Calculations on CoNi2RuSi8 (P4/mmm) with DFT-HSE06 (remark: without LO-TO splitting) yield a top zone-centre optical mode of 452 cm⁻¹.
Calculations on CdAlInO4 (Imma) with r²SCAN+D3(BJ) yield an orientationally averaged electronic relative permittivity ε_r,∞ of 3.966 and an orientationally averaged refractive index in the long-wavelength limit of 1.991.
With DFT-HSE06, we obtain for ordered In0.8Al0.2Sb (Imm2) (remark: doubtful: it includes the strain energy of another functional's geometry) a ΔH_f of -0.2 eV atom⁻¹.
Calculations on AuTa (Cmcm) (at the lattice parameters of TaPt) with DFT-r2SCAN yield a near-Fermi-level density of states (DOS, window half-width ≈ 0.2 eV) of 0.850 states/eV per atom and a ⟨v_F⟩ of 3.885 10⁵ m/s.
With DFT-PBEsol, we obtain for TiRu5 (P-62m) an atomic volume of 14 A^3/atom.
With HSE12, we obtain for V4GaSnC2 (P-6m2) a calculated band-gap energy of 0.0 eV.
With DFT-PBEsol, we obtain for Cu3GeLa4 (Pmm2) (remark: without LO-TO splitting) a top zone-centre optical mode of 182 cm⁻¹.
With HISS+SOC, we obtain for AlHf2 (I4/mmm) an atomic volume of 20 A^3/atom.
Calculations on As3Ga2In (P63mc) with DFT-HSE06 yield a calculated band-gap energy of 0.7 eV.
With DFT-PBEsol, we obtain for InPt5 (P-62m) ((0001) plane strained biaxially by +1.6%) a frequency of the lowest Γ-point optical mode (negative values denote imaginary frequencies) of 68.61 cm⁻¹.
With DFT-HSE06, we obtain for ordered In0.25Ga0.75P0.5As0.5 (R3m) a calculated band-gap energy of 1.0 eV.
Calculations on WZ indium(III) phosphide with DFT-r2SCAN yield an atomic volume of 26 A^3/atom. In experiments on InP (F-43m), the volume is 25.03 Å³/atom (diffraction).